Simulation summary

Task: estimate the r2SCAN+rVV10 result for a neutral Mo-on-Se antisite (site 2 of 3) in NbMoSe3Te (P3m1) (under +0.8% of biaxial strain in the (0001) plane (on the ordered crystal's own axes), 24-atom cell).
Answer: electronic density of states near the Fermi level (within about 0.4 eV) 0.259 states/eV per atom

Task: estimate the r²SCAN result for the (110) surface of B2 RuAl (Pm-3m) (4.2 Å film).
Answer: mean nearest-neighbour (NN) spacing 2.542 Å, film thickness (nucleus to nucleus) 2.099 Å and minimum distance between any two atoms 2.542 Å

Task: estimate the GGA-PBE result for Ta2PbSiGe4 (P-42m).
Answer: electronic density of states near the Fermi level (within about 0.4 eV) 0.592 states/eV per atom and ω_max(Γ) of the simulation cell 340.6 cm⁻¹

Q: What does vdW-DF-C09 give for a (110) film of GaP (about 8 Å thick, with Sb for the outermost P)?
A: The electron affinity is 3.85 eV.

Q: What does GGA-PBEsol give for the (110) orthorhombic NiPt₂Co surface (#47) (4.3 Å thick)?
A: The surface energy is 2.07 J m⁻².

Q: What does r²SCAN give for the Ge_Si defect (site 2 of 2) in tetragonal ZrHfCo₄Si₄ (#123) (with 12.5% germanium)?
A: The a is 3.719 Å, the lattice parameter c is 9.613 Å, the average distance from the impurity site to the 5 nearest atoms is 2.294 Å and the relative change in mean atomic volume is 0.989 %.

Q: What does r²SCAN give for the (100) low-temperature Sn₂Ni₃ surface (14.1 Å thick)?
A: The electronic density of states near the Fermi level (within about 0.2 eV) is 0.672 states/eV per atom.

Q: What does MACE-MPA-0 (machine-learned potential) give for the Au_Mn× defect in tetragonal Au₂Mn (#139) (27-atom simulation cell, Mn-rich chemical potentials)?
A: The formation energy E_f is 0.88 eV.

Task: estimate the r²SCAN result for triclinic Ga₂Mg₄Ag₂Se₃S₅ (#1).
Answer: average distance from Se to its 4 nearest neighbors 2.554 Å

Q: What does LDA give for the v_Sn× defect in tetragonal SnTe₂ (#141) (periodic cell with 24 atoms)?
A: The electronic density of states near the Fermi level (within about 0.4 eV) is 0.537 states/eV per atom.

Q: What does HSE06@PBE give for the (112̄0) trigonal Mg₃HgS₂Se₂ surface (#156) (8.3 Å thick)?
A: The E_vac − E_VBM is 6.65 eV.

Q: What does GGA-PBEsol give for rhombohedral Co₃IrSi₄ (#146)?
A: The a is 6.342 Å and the lattice parameter c is 7.794 Å.

Q: What does GGA-PBE give for tetragonal Al₄Ba (#139)?
A: The electronic density of states near the Fermi level (within about 0.2 eV) is 0.266 states/eV per atom.

Q: What does HSE06@PBE give for triclinic Na₄SeO₅ (#2)?
A: The calculated energy gap is 2.98 eV.

In the lab, VSr2O4 (I4/mmm) shows a volume of 13.22 Å³/atom (diffraction).
Task: estimate the GGA-PBEsol result for K2NiF4-type VSr₂O₄.
Answer: volume 12.9 Å³ per atom

Q: What does GGA-PBEsol give for the (101̄0) trigonal Sn₃CuAu₂ surface (#164) (3.7 Å thick)?
A: The mean nearest-neighbour (NN) spacing is 2.647 Å, the film thickness (nucleus to nucleus) is 2.140 Å and the minimum distance between any two atoms is 2.590 Å.